Calculated properties

When CrNbCN (P4/mmm) is calculated with PBE (remark: not the ground state), the intraband plasma frequency ω$_p$ (E ∥ c) is 5.535 eV, the orientation-averaged ρλ product is 9.786 10⁻¹⁶ Ω m², the basal-plane resistivity scaling figure of merit (ρ$_{0λ}$) is 9.388 10⁻¹⁶ Ω m² and the out-of-plane (c-axis) ρλ product is 10.69 10⁻¹⁶ Ω m².
We ran MACE-MPA-0 (machine-learned potential) on MgZnO2 (P3m1) and found that its relative energy E$_{rel}$ (reference: P4/mmm structure) is -29.46 meV/atom.
We ran LDA on TiSi$_3$C$_4$ (P3m1) (remark: doubtful) and found that its average electronic part of the relative permittivity is 10.72 and its direction-averaged n(0) is 3.274.
When dyscrasite (Ag$_3$Sb) (Pmm2) is calculated with PBEsol, the N(E) within ~0.2 eV of E$_F$ is 0.293 states/eV per atom and the Fermi-surface average of v$_F$ is 8.845 10⁵ m/s.
We ran WC on InAlO$_3$ (R3c) (remark: doubtful) and found that its harmonic mean of the directional hole effective masses is 2.597 m₀.
When AlGaB$_2$N$_4$ (Amm2) (ε_[001] = +1%, uniaxial) is calculated with LDA, the electron effective mass is 0.48 m₀.
When Ag$_5$Pb$_2$O$_6$ (P-31m) (ε_[0001] = -1.2%, uniaxial) is calculated with PBE, the atomic volume is 15.8 Å³/atom. Experimentally, unstrained Ag5Pb2O6 (P-31m) has a volume of 15.03 Å³/atom (diffraction).
We ran PET-OMAD-S (machine-learned potential) on klockmannite CuSe (P63/mmc) (-1% uniaxial strain along [0001]) and found that its atomic volume is 19.2 Å³/atom. Measurements on unstrained CuSe (P63/mmc) find a volume of 19.31 Å³/atom (diffraction).
When ordered Hf$_{0.2}$Ti$_{0.8}$Se$_2$ (P-3m1) (-2.4% isotropic strain within the (0001) plane) is calculated with optB88-vdW, the N(E) within ~0.4 eV of E$_F$ is 0.279 states/eV per atom, the total energy per atom referenced to zero strain is 11.45 meV/atom and the mean in-plane stress σ$_∥$ (positive = tensile) is -3.366 GPa.
When SrHfTa$_2$O$_8$ (Cm) (+0.75% isotropic strain within the (001) plane) is calculated with SevenNet-0 (machine-learned potential), the atomic volume is 14.5 Å³/atom.
When Tl$_2$LaLuS$_4$ (C2/m) (with the lattice vectors of Cs$_2$LaLuS$_4$) is calculated with r2SCAN, the harmonic mean of the directional hole effective masses is 0.651 m₀.
When Mg2CdSn5Se8 (Pm) (+2.4% biaxial strain in the (001) plane) is calculated with rev-vdW-DF2, the atomic volume is 28.7 Å³/atom.